formula, symmetry, system, functional, result, measured
Al4B2As3Sb3, P3m1, -, r²SCAN+SOC, computed band gap 0.00 eV, -
MgZn2O3 (magnesium zinc oxide), I-4m2, -1% biaxial strain parallel to (001), RS-DDH, computed band gap 3.80 eV, "MgZn2O3 (alloy, P63mc): band gap 3.99 eV (film, optical transmission)"
Al-Cu compound AlCu, Cm, -, r²SCAN+SOC, density of states within about 0.2 eV of the Fermi level 0.196 states/eV per atom, -
MgHg2SeTe2, Cm, -, DFT-r2SCAN, hole mass (harmonic mean over directions) 0.132 m_e, -
Ru4PdSi5, P4/mmm, -, PET-MAD-S 1.6 (machine-learned potential), bulk modulus 208 GPa, -
POF, Pna21, -, revPBE0, computed smallest direct gap 5.674 eV, -
Ca-Rh-Zn compound Ca2Rh3Zn, R-3m, -, PET-MAD-S 1.6 (machine-learned potential), elastic constant C44 39.40 GPa; Poisson's ratio (Hill average) 0.321; longitudinal speed of sound in a polycrystal 5.068 km/s; transverse speed of sound in a polycrystal 2.603 km/s; elastic Debye temperature 333.5 K, -
YZn2Al, R-3m, on the lattice of YPd2Al, HSEsol, computed band gap 0.00 eV, -
YTi2N3 (yttrium titanium nitride), I4/mmm, external pressure of 6 GPa, DFT-PBEsol, lowest optical phonon at the zone centre (negative if imaginary) 197.4 cm⁻¹, -
TiRh2Ge2 (titanium rhodium germanide), I4/mmm, "+3% biaxial strain in (001), no Poisson relaxation", DFT-r2SCAN, mean distance to the nearest neighbour 2.562 Å; shortest distance from Ti to its first shell of neighbours 3.117 Å; longest distance from Ti to its first shell of neighbours 3.260 Å, -
Rh-Ni-Ir-Al compound Rh4NiIrAl6, I4/mmm, -, DFT (LDA), formation energy -1.01 eV/atom, -
thortveitite-type Sc2Ge2O7, C2/m, -, PBE0, computed smallest direct gap 7.107 eV, -